DFT results

Compound, Space group, System, Method, Remark, Maximum spin magnetic moment on a single atom [Bohr magnetons], experimental value
beta-trilithium tantalate, -, "Ta-site Re (Re(Ta)), 1 of 4 replaced", HSE, "doubtful: differences from other cells or methods may come from unequal k-meshes, smearings or other settings", 1.026, -
Sr2FeNbO6 (strontium iron niobate), P2_1/c, "neutral Sr-on-Nb antisite (Sr(Nb)), 40-atom supercell", HSE, not the ground state; doubtful, 4.138, -
AgCuF6, R-3, "(11-20) surface, 5.2 Å film", PBEsol+U, -, 0.000, -
F2MnO(010) slab, P2_1/c, slab thickness = 4.9 Å, GGA-PBEsol, -, 3.482, -
CaCl6Mn, -, 2D slab, r²SCAN, -, 3.006, -
VSe2 (vanadium(IV) selenide), -, 2D slab, r²SCAN, -, 1.125, -
Ni2PtF8, C2/m, "(001) surface, 8.3 Å film", GGA-PBEsol, not the ground state, 1.623, -
CsHoSe2, R-3m, -, HSE, -, 3.950, -
Ni4O8Sr, R-3m, "Ni-site N (N(Ni)) (site 1 of 2), 6.25% N substitution", HSE, "doubtful: the cells may differ in a second way, such as a distortion that only some of them made, so their differences needn't come from the stated change", 0.921, -
MgNd2TiO6, P21/c, "(010) surface, 5.6 Å film", GGA-PBEsol, -, 2.848, -
ZrVTe4, P2/m, "sheet, 2 layers", r2SCAN+D3(BJ), -, 1.819, -
BaCaFeO6Sr, F-43m, -, HSE, -, 2.630, -
α-K3NiO2, -, -, r²SCAN, -, 0.844, -
In2MnTeO8, Cmmm, "(100) surface, 9.9 Å film", r2SCAN+rVV10, -, 2.643, -
CaO5V2, P2_1/m, -, r2SCAN+rVV10, -, 0.757, -
CFKMnO3, P-6c2, -, vdW-DF-C09, not the ground state, 4.560, -
monoclinic manganese metagermanate(001) slab, -, slab thickness = 7.7 Å, LDA, not the ground state, 4.582, -
Ba2LaO6Ru, R-3, -, vdW-DF2, not the ground state, 1.991, "Ba2LaO6Ru (P-1): ordered moment 1.96 μB (powder, for Ru, neutron diffraction)"
Cs4IrS4, C2/m, -, LDA, not the ground state; doubtful: the smearing may have much effect on the result, 0.946, -
H4Li3Rh, Cmcm, "neutral H vacancy (V(H)) (site 2 of 2), 48-atom supercell", GGA-PBEsol, doubtful: the result may have an error that comes from the set-up or the analysis, 0.168, -
Br6CrMgRb, -, "film with its surfaces parallel to the (11-20) planes, film thickness ~10 Å", GGA-PBEsol, -, 2.860, -
HfO8Sn3, Immm, "neutral Sn vacancy (V(Sn)) (site 1 of 2), 24-atom supercell", GGA-PBEsol, -, 0.603, -
Gd2ZrO5, Cmcm, "(001) surface, 16.3 Å film", TASK, -, 6.747, -
Cs2F6TlV, -, "film with its surfaces parallel to the (110) planes, film thickness ~13 Å", HSE, -, 1.661, -
ClSi31, R3m, -, WC, doubtful, 0.014, -
GdP, -, "(001) film, about 8 Å thick, with La for the outermost Gd", r²SCAN, -, 6.789, -
NiV2O6 (nickel(II) metavanadate), Amm2, "(010) slab, slab thickness = 10.7 Å", r²SCAN, -, 1.639, -
NiAl2O4 (nickel(II) aluminate), Fd-3m, -, HSE, -, 1.737, -
CeCrS3(010) slab, Pnma, slab thickness = 7.4 Å, MS0, -, 2.879, -
CoMn2O6, C2/m, -, r2SCAN+D3(BJ), not the ground state, 2.689, -
CrAlSe3, Cmc21, -, r²SCAN, -, 3.056, -
Al2Br8Ti, C2/c, -, r2SCAN+D3(BJ), -, 1.690, -